First-principles data

Calculations on hexagonal Fe1 Ni5 (P-62m, hexagonal) with MEAM (force field) yield an atomic volume of 11 Å3/atom.
Experimentally, unstrained ZrCo2 (Fd-3m) has a volume of 13.89 Å³/atom (diffraction). With LDA, we obtain for C15 ZrCo2 ([001] axis strained uniaxially by +1.6%) an atomic volume of 13 Å3/atom.
Calculations on trigonal Bi1 F1 Te1 (P3m1, trigonal) with HSE06+D3 yield an atomic volume of 25 Å3/atom.
As measured, Ca2 Cu1 O3 (Immm) has a volume of 12.56 Å³/atom (diffraction). Calculations on orthorhombic Ca2 Cu1 O3 (Immm, orthorhombic) with LDA yield an atomic volume of 12 Å3/atom.
With PET-MAD-S 1.6 (machine-learned potential), we obtain for orthorhombic Ag1 Se1 Te1 Y1 (Cmm2, orthorhombic) an atomic volume of 27 Å3/atom.
In the lab, unstrained Al2 Ti1 (Cmmm) shows a volume of 16.09 Å³/atom (diffraction). With HSE03, we obtain for orthorhombic Al2 Ti1 (Cmmm, orthorhombic) (-2% (100) biaxial strain) an atomic volume of 15 Å3/atom.
With MACE-MPA-0 (machine-learned potential), we obtain for CsMgBi (P4/nmm) an atomic volume of 40 Å3/atom.
Calculations on hexagonal Ir1 Ru3 (P-6m2, hexagonal) with r2SCAN yield an atomic volume of 14 Å3/atom.